DFT results

| Formula | Space group | Case | Theory | Remark | Result | experimental value |
|---|---|---|---|---|---|---|
| Ga(OH)<sub>2</sub>F (101) surface | P2<sub>1</sub>/c | - | r²SCAN | - | surface energy γ 0.7 J/m² | - |
| Li<sub>6</sub>MgTe<sub>4</sub> | P-4m2 | hydrogen at an interstitial site (H<sub>i</sub>) | r²SCAN | - | binding energy of a single interstitial H atom -1.89 eV; relaxation volume of one H interstitial 3.8 Å³; change in the cell's net magnetic moment due to a single hydrogen interstitial 1 μ_B | - |
| ScMoGe | Pnma | - | r²SCAN | - | bulk elastic modulus 143 GPa | - |
| CaNi<sub>4</sub>Sb<sub>2</sub> | I4/mcm | - | r²SCAN | - | mean atomic volume 16 Å³ per atom | - |
| ZnIn<sub>10</sub>Al<sub>8</sub>SiP<sub>20</sub> | P1 | - | HSE | - | computed bandgap 2.2 eV | - |
| La3YO6 | Ia-3 | - | HSE | - | mean atomic volume 17 Å³ per atom | - |
| CsLa<sub>2</sub>AgTe<sub>4</sub> | P2<sub>1</sub>/c | - | HSE | - | computed lowest direct bandgap 2.03 eV; computed E<sub>g</sub> (with SOC) 1.71 eV | - |
| Li31GdPO8Cl15 | #1 | - | a learned potential, on a structure that the potential relaxed and DFT didn't | - | volume of the MLFF-optimized structure without DFT optimization 13.56 Å³ per atom; E<sub>f</sub> (MLIP energy and geometry, not DFT-relaxed) -2.045 eV atom⁻¹; energy relative to competing phases from a machine-learning potential, on a geometry optimized with the potential but not with DFT 58 meV atom⁻¹ | - |
| CaGeSCl | P-3m1 | - | HSE | - | computed bandgap 0.7 eV | - |
| Tl<sub>2</sub>SrCdF<sub>6</sub> | Pmma | - | r2SCAN+rVV10 | - | formation energy -2.8 eV atom⁻¹ | - |
| Hf<sub>3</sub>Pd<sub>2</sub>CuInSn<sub>2</sub> | P3m1 | - | r²SCAN | - | elastic shear modulus 66 GPa; Young modulus 169 GPa | - |
| Zr5Ge2 | C2/c | (310) surface | r²SCAN | - | surface energy γ 1.9 J/m² | - |
| TaNb2N3 | P-62m | - | r²SCAN | - | density ρ 10.44 g/cm³; energy relative to the most stable decomposition products 10 meV atom⁻¹; cohesion energy 7.20 eV atom⁻¹; DOS(E<sub>F</sub>) 0.04 per eV per atom | - |
| CdAl<sub>2</sub>SiP<sub>4</sub> | Pmn2<sub>1</sub> | neutral cadmium vacancy (V<sub>Cd</sub>), Cd-rich | r²SCAN | - | E<sub>f</sub> 3.6 eV | - |
| beta-ZnP<sub>2</sub> | P2<sub>1</sub>/c | no spin | r²SCAN | - | density ρ 3.60 g/cm³; cohesion energy 3.08 eV atom⁻¹ | ZnP2 (β, monoclinic, P21/c): density 3.55 g/cm³ |
| CsHf3ZrN5 | Pm | - | r2SCAN+rVV10 | - | magnetic moment per atom 0.0 μ_B/atom | - |
| Mg<sub>12</sub>C<sub>15</sub>H<sub>16</sub>Br<sub>24</sub> | P3 | - | r²SCAN | - | formation energy -1.0 eV atom⁻¹ | - |
| RhAsSe | Pca2<sub>1</sub> | - | r2SCAN+rVV10 | - | density ρ 8.09 g/cm³; energy relative to the most stable decomposition products 11 meV atom⁻¹; cohesion energy 4.53 eV atom⁻¹ | RhAsSe (pyrite-type derivative): density 8.16 g/cm³ (298 K, X-ray density) |
| Pa<sub>2</sub>GeO<sub>6</sub> | P2<sub>1</sub>/m | - | r2SCAN+rVV10 | - | mean atomic volume 15 Å³ per atom | - |
| Ba<sub>2</sub>Sc<sub>4</sub>Os<sub>2</sub>SnGe | P4/nmm | - | PBEsol, for its lowest face | - | E<sub>surf</sub> 0.26 J/m²; electron work function 1.72 eV | - |
| W8Fe2Al | I4/mmm | - | r²SCAN | - | mean atomic volume 15 Å³ per atom | - |
| Nd<sub>3</sub>Cu<sub>3</sub>Sb<sub>4</sub> | I-43d | hydrogen at an interstitial site (H<sub>i</sub>) | r²SCAN | 4f moments left out | binding energy of a single interstitial H atom -1.06 eV; relaxation volume of one H interstitial 5.1 Å³; change in the cell's net magnetic moment due to a single hydrogen interstitial 0.00 μ_B | - |
| α-Ta (110) surface | - | - | r²SCAN | - | electron work function 4.8 eV | work function 4.8 eV (bcc, (110) face) |
| Al4Ge3Sb4SiO24 | Pmm2 | - | r2SCAN+rVV10 | - | mean atomic volume 10 Å³ per atom | - |